{"formula": "K₂Pd₃Se₄", "sg": "Fddd", "xc": "DFT-HSE06", "theoretical bandgap [eV]": 1.52}
{"formula": "MgGaCl3", "sg": "Pm-3m", "xc": "r2SCAN+rVV10", "theoretical bandgap [eV]": 4.07}
{"formula": "Ca₅Sb₂As₆", "sg": "C2/m", "xc": "DFT-r2SCAN", "theoretical bandgap [eV]": 0.71}
{"formula": "RbNbOCl4", "sg": "C2", "xc": "r2SCAN+rVV10", "theoretical bandgap [eV]": 2.85}
{"formula": "barium iron tantalate", "sg": "P4/mmm", "xc": "DFT-r2SCAN", "theoretical bandgap [eV]": 0.92}
{"formula": "Ba₂BiScO₅", "sg": "I4mm", "xc": "r2SCAN+rVV10", "theoretical bandgap [eV]": 3.05}
{"formula": "CaInSn₂", "sg": "P4/mmm", "xc": "DFT-r2SCAN", "theoretical bandgap [eV]": 0.00}
{"formula": "Li₂HgSiTe₄", "sg": "I4̄2m", "xc": "DFT-HSE06", "theoretical bandgap [eV]": 1.60}
{"formula": "Sc₂H₃", "sg": "Pm3̄m", "xc": "DFT-r2SCAN", "theoretical bandgap [eV]": 0.00}
{"formula": "LuCo₃O₆", "sg": "Pnma", "xc": "DFT-r2SCAN", "theoretical bandgap [eV]": 1.01}
{"formula": "MoO3-II", "sg": "P21/m", "xc": "DFT-HSE06", "theoretical bandgap [eV]": 3.30, "experiment": "MoO3 (orthorhombic alpha-MoO3, Pnma): band gap = 3.2 eV"}
{"formula": "TiIrP", "sg": "F4̄3m", "xc": "vdW-DF3-opt2", "theoretical bandgap [eV]": 0.92}
{"formula": "Sb₂SiO₅", "sg": "C2/c", "xc": "r2SCAN+rVV10", "theoretical bandgap [eV]": 3.66}
{"formula": "Li₃Tl", "sg": "Fm3̄m", "xc": "DFT-r2SCAN", "theoretical bandgap [eV]": 0.00}
{"formula": "AgP₈I", "sg": "P2₁/m", "xc": "DFT-r2SCAN", "theoretical bandgap [eV]": 0.44}
{"formula": "Lu₂In₄O₉", "sg": "P3̄c1", "xc": "DD-r2SCANH with spin-orbit coupling", "theoretical bandgap [eV]": 4.71}